Simulation summary

Task: estimate the DFT (PBEsol) result for Ga2TeSe2 (I4_1md, No. 109) (temperature: 300).
Answer: phonon contribution to the thermal conductivity along c at room temperature (Peierls–Boltzmann equation, GGA-PBEsol) 1.49 W/(m K)

Q: What does DFT (r2SCAN) give for Ti4MoC4N (R-3m, No. 166)?
A: The shear modulus of elasticity is 208 GPa and the Young's modulus E is 503 GPa.

Q: What does DFT (r2SCAN) give for CaFe2O4-type BaGd2O4?
A: The largest atom-resolved magnetic moment is 6.85 μB, the magnetisation μ0M is 0.00 T and the energy advantage of parallel spin alignment over the best alternative arrangement is -3 meV per magnetic atom.

Q: What does r2SCAN+U give for NiPdF6 (R-3, No. 148)?
A: The shear modulus of elasticity is 35 GPa and the Young's modulus E is 85 GPa.

Q: What does r2SCAN, on the structure from r2SCANh give for HgCd4Te5 (R3m)?
A: The r2SCAN electronic dielectric constant ε∞ is 8.76.

Q: What does hybrid DFT (HSE06) give for CaV3O5 (Cmcm, No. 63)?
A: The theoretical minimum direct band gap is 0.86 eV.

Task: estimate the DFT (r2SCAN) result for Y2NiGe6 (Cmce).
Answer: theoretical band-gap energy 0.00 eV

Task: estimate the phonons at Γ and the response to a field (r2SCAN+rVV10) result for CdAlSbTe (R3m, No. 160) (temperature: 600, carriers: electrons, doping: 19).
Answer: total (electronic + ionic) dielectric constant passed to AMSET 11.2 and effective polar phonon energy 23 meV

Q: What does r2SCAN0 give for YF3 (P-3c1)?
A: The volume is 11.3 Å³/atom.
Experiment gives YF3 (Pnma) a volume of 11.96 Å³/atom (diffraction).

Q: What does DFT (PBEsol) give for TaRhGa (P-62m, No. 189)?
A: The electron-phonon resistivity at 300 K is 79.9 μΩ cm.

Q: What does r2SCAN+rVV10 give for TlAsO2 (Pca21)?
A: The theoretical density is 7.08 g cm⁻³, the signed distance to the hull of all other phases (positive above) is -9 meV atom⁻¹ and the cohesive energy Ec is 3.95 eV/atom.

Task: estimate the DFT (PBEsol) result for LaNiAg (Cmcm, No. 63).
Answer: theoretical density 8.31 g cm⁻³, signed distance to the hull of all other phases (positive above) 28 meV atom⁻¹ and electronic DOS g(EF) 0.73 per eV per atom